First-principles data

Compound	Space group	Case	Functional	Remark	Result	experimental value
Mg2SSe	R-3m	+2.4% biaxial strain in the (11-20) plane, other dimensions held	PET-OMat-S (machine-learned potential)	-	lowest zone-center optical phonon frequency (negative if imaginary) 107.1 1/cm	-
W2MoReTe8	Pm	-	r²SCAN	-	DOS within ~0.4 eV of EF 0.319 states/eV per atom	-
CdAu₂SiS₄	I4̄2m	at 4 GPa	r²SCAN	-	electron effective mass m* 0.13 m₀	-
Al₈P₇As	Cm	+2% biaxial strain in the (010) plane	PET-OMAD-S (machine-learned potential)	-	cell volume per atom 21.9 Å³/atom	-
LiBeN	P21/c	-	HSEsol	-	calculated smallest valence-to-conduction band gap at the same k-point 4.077 eV	-
GaInPAs	P3m1	-2% uniaxial strain along [0001]	PET-OMat-S (machine-learned potential)	-	strain energy per atom 3.605 meV per atom; uniaxial tensile stress (negative in compression) -2.329 GPa	-
MnP-type platinum monosilicide	-	-0.8% uniaxial strain along [001]	PET-OMAD-S (machine-learned potential)	-	strain energy per atom 0.562 meV per atom; uniaxial tensile stress (negative in compression) -1.564 GPa	-
Al₄PAs₂Sb	Pmm2	-	HSE06@PBE	-	calculated smallest valence-to-conduction band gap at the same k-point 1.378 eV	-
Si₄C₃Ge	Amm2	+2.4% uniaxial strain along [010], other dimensions held	r²SCAN	-	avg. NN distance rNN 1.969 Å; minimum distance from Ge to its nearest neighbors 2.238 Å; largest Ge–ligand distance in the first coordination shell 2.241 Å	-
Cu2SSe	P3m1	-	vdW-DF2	-	DOS within ~0.4 eV of EF 0.304 states/eV per atom	-
RuHfP	P6̄2m	-	revPBE	-	cell volume per atom 15.2 Å³/atom	-
Ni₂Pt₃Co₂Fe	P4mm	-	r²SCAN	-	DOS within ~0.2 eV of EF 0.874 states/eV per atom; spin polarization near EF -63.77 %; largest local magnetic moment (spin contribution) 2.991 μ_B	-
ZnMgO₂	Cm	at 12 GPa	PBEsol	-	calculated energy gap 2.09 eV	ZnMgO2 (alloy, P63mc): band gap 4.5 eV (film)
CdS	P63mc	started as P63mc	Stillinger-Weber (force field)	-	cell volume per atom 24.8 Å³/atom	CdS (F-43m): volume 24.81 Å³/atom (diffraction)
HfPtS4	P2/m	-1.5% uniaxial strain along [001]	GW (G0W0@PBE)	-	calculated smallest valence-to-conduction band gap at the same k-point 1.510 eV	-
Ga₃GdO₆	R3	-	SevenNet-l3i5 (machine-learned potential)	-	C44 53.48 GPa; Poisson's ratio from the Hill-averaged bulk and shear moduli 0.330; isotropic aggregate VP 5.808 km s⁻¹; polycrystalline shear wave velocity 2.924 km s⁻¹; θD from elastic constants 436.2 K	-
Ga2AsSb	Pmn21	-	r²SCAN	-	calculated energy gap 0.32 eV	GaAs0.5Sb0.5 (alloy, F-43m): band gap 0.81 eV
MgCuSe₂	P6̄m2	-	PBE+D3	-	DOS within ~0.4 eV of EF 0.453 states/eV per atom	-
L10 iron platinum	P4/mmm	-	EAM (force field)	-	lowest zone-center optical phonon frequency (negative if imaginary) 161.0 1/cm	-
Al₅GaSb₃As₃	P3m1	-	PET-OMat-S (machine-learned potential)	-	cell volume per atom 26.9 Å³/atom	-
potassium hexabromostannate(IV) (K₂SnBr₆)	P2₁/c	-0.5% biaxial strain in the (001) plane	r2SCAN+rVV10	doubtful	directionally averaged hole effective mass (harmonic mean) 3.758 m₀	-
Zr₂ScKO₆	Amm2	-	B3LYP	-	calculated energy gap 5.35 eV	-
HgIn2Te4	Fmm2	-	r²SCAN	-	density 6.191 g/cc; avg. NN distance rNN 2.828 Å	HgIn2Te4 (defect chalcopyrite, I-4): density 6.3 g/cm³ (structure assignment marked uncertain)
vanadium dihydride (VH₂)	Fm3̄m	on the lattice of TiH2	PBE	without LO-TO splitting	highest-frequency Γ mode without LO–TO splitting 1147 1/cm	-